Simulation summary

Ti2AgZn3 in P4/mmm by r²SCAN → atomic volume 15.4 Å³/atom
intermetallic Mg3InAl in #62 by r²SCAN → atomic volume 21.0 Å³/atom
C8H16N2O2S2 in #14 by r2SCAN+rVV10 → atomic volume 9.4 Å³/atom
CsSr4(BO3)3 in #40 by r²SCAN → atomic volume 13.9 Å³/atom
lanthanum cobalt phosphide (LaCo5P2) in #71 by r²SCAN → atomic volume 13.1 Å³/atom
actinium osmium oxide (Ac3Os2O10) in #12 by r²SCAN → atomic volume 14.1 Å³/atom
rubidium uranium sulfide (Rb2US4) in #139 by r2SCAN+rVV10 → atomic volume 31.0 Å³/atom
Ca6Mg5Al2Si11O36 in P1 by r²SCAN → atomic volume 10.9 Å³/atom
C11H7ClFN3O in #2 by r2SCAN+rVV10 → atomic volume 10.3 Å³/atom; vs experiment: volume = 10.89 Å³/atom (180 K, diffraction)
palladium bromide (PdBr2) in #15 by r2SCAN+rVV10 → atomic volume 26.8 Å³/atom; vs experiment: volume = 27.39 Å³/atom (diffraction)
Mn3O5F in #10 by r2SCAN+U → atomic volume 9.8 Å³/atom
intermetallic Sr2Rh2Sn3 in #12 by r²SCAN → atomic volume 24.5 Å³/atom